AlPtMo5Ti in #25, neutral Ti monovacancy (VTi), 32-atom cell, from the pure elements; r²SCAN+D3(BJ)-ATM; E_form 3.5 eV
PdRhCa2 in #225, neutral antisite Ca on the Pd sublattice (CaPd), 32-atom cell; DFT-r2SCAN; density of states within about 0.4 eV of the Fermi energy 0.388 states/eV per atom
Pt3Sb2 in #72; HSE03; density of states within about 0.2 eV of the Fermi energy 0.267 states/eV per atom
(100) SnAlZn2Ba surface in #107, 11.5 Å film; rMS-RPBEl; work function Φ 3.3 eV
NbWGe2Si2 in C2/m, (100) surface, 12.2 Å film; optB88-vdW; density of states within about 0.2 eV of the Fermi energy 0.552 states/eV per atom
Mo2S3Te in #26, neutral antisite Mo on the Te sublattice (MoTe), 24-atom cell, from the pure elements; optB86b-vdW (remark: doubtful: it includes the strain energy of another functional's geometry); E_form 4.0 eV
Gd2CCl in R-3m, (11-20) surface, 3.6 Å film; DFT-r2SCAN; conduction band minimum below the vacuum level 2.6 eV
AuPdTi2Zr2 in #119; WC (remark: doubtful: it includes the strain energy of another functional's geometry); ΔE_mix vs. P4/mmm Zr4PdAu and P4/mmm Ti4PdAu 38.16 meV per atom
Al5InAs6 in #5, Cd dopant on an In site (CdIn), 1 in 4; DFT-r2SCAN (remark: doubtful); ΔE_sub 1.2 eV
CdIn2O4 (cadmium indate) in #141, W dopant on a Cd site (WCd), 1 in 4; GAM; total spin magnetic moment of the cell 0.001 μ_B
PdSe2 (palladium diselenide) in #205, (001) surface, 12.5 Å film; DFT-PBEsol (remark: doubtful); density of states within about 0.2 eV of the Fermi energy 0.533 states/eV per atom
(110) Al3IrFe2 surface in #123, 6.2 Å film; DFT-r2SCAN; density of states within about 0.2 eV of the Fermi energy 0.478 states/eV per atom; degree of spin polarisation around E_F -11.61 %; maximum local spin moment 2.751 μ_B
beta-beryllia, Se dopant on a Be site (SeBe), 3.12% Se; mBJ; calculated largest gap near E_F 3.205 eV; calculated energy of the lowest unoccupied state relative to the highest occupied state 3.205 eV [experiment: undoped BeO (wurtzite, P63mc): band gap = 10.6 eV]
Ga2Zn2LaCa2 in #166; DFT-r2SCAN; calculated bandgap 0.0 eV
NiRh2LaB in #10, Co dopant on a Ni site (CoNi), 1 in 6; DFT-r2SCAN; density of states within about 0.4 eV of the Fermi energy 0.232 states/eV per atom
TiPd3Zn2 in P4/mmm, neutral Ti vacancy, 24-atom cell; DFT-r2SCAN; average outward movement of the atoms coordinating the defect site -0.054 Å; maximum displacement of a host atom from its unrelaxed position 0.097 Å
Ga8P2As3Sb3 in #6, Ge dopant on a Ga site (GeGa) (site 1 of 8), 1 in 16; DFT-PBEsol (remark: doubtful); ΔE_sub 1.0 eV
CoRuVMg in #216, neutral Co monovacancy (v_Co), 32-atom cell, from the pure elements; DFT-PBEsol; E_form 2.2 eV
HgIn2PbI2Cl2 in Cm; PET-OMat-S+D3(BJ) (machine-learned potential); cell volume per atom 33 A^3/atom
CoAl5 in I4/mcm; DFT (LDA); density of states within about 0.4 eV of the Fermi energy 0.333 states/eV per atom
(10-11) CoAs2O6 surface in #162, 6.1 Å film; r²SCAN+rVV10 (remark: not the ground state); VBM depth below vacuum 6.9 eV
Zr6C5O in #12, neutral C monovacancy (VC) (site 2 of 3), 36-atom cell, from the pure elements; PET-MAD-S 1.6 (machine-learned potential); E_form 2.0 eV
SnCuAsS4 in #74, neutral S monovacancy (VS) (2-fold site), 28-atom cell; r²SCAN+rVV10; calculated energy of the lowest unoccupied state relative to the highest occupied state 0.117 eV
Ti3Nb3GeSi2 in P-62m; DFT-HSE06; cell volume per atom 16 A^3/atom